Within vdW-DF-cx, a Pb-on-In substitution (PbIn) (next to 1 S and 3 Se) in a sheet of In₂SSe₂ (12.5% Pb-doped) (remark: doubtful) is found to have a workfunction of 6.05 eV.
Experiment gives Ga (Cmce) a work function of 4.2 eV. alpha-gallium(010) (slab thickness = 3.9 Å) was studied in MS2, where its workfunction equals 4.12 eV.
Within DFT-PBE, MoFeAl(100) (I4mm) (slab thickness = 5.7 Å) (remark: doubtful) is found to have a workfunction of 3.90 eV.
Within DFT (LDA), the (010) surface of TaWMo (Fmm2) (9.2 Å film) is found to have a workfunction of 4.52 eV.
Measurements on MoTe2 (1T' (monoclinic), P21/m) find a work function of 4.5 eV (film, UPS). A sheet of MoTe2 (P21/m) (2 layers) was studied in PBE+D3(BJ), where its workfunction equals 4.44 eV.
When Ti2O3 (R-3c) is measured, the work function is 3.9 eV (single crystal, (10-12) face, UHV cleaved). Within DFT-PBE, corundum-type titanium(III) oxide(0001) (slab thickness = 7.0 Å) is found to have a workfunction of 3.16 eV.
The (100) surface of IrCo2 (Immm) (3.9 Å film) was studied in DFT-PBE (remark: doubtful), where its workfunction equals 4.55 eV.
Within DFT-PBE, an Au-on-Pb substitution (AuPb) in a sheet of PbFI (in-plane εxx = εyy = +1.5%, 1/8 substitution) (remark: doubtful) is found to have a workfunction of 5.57 eV.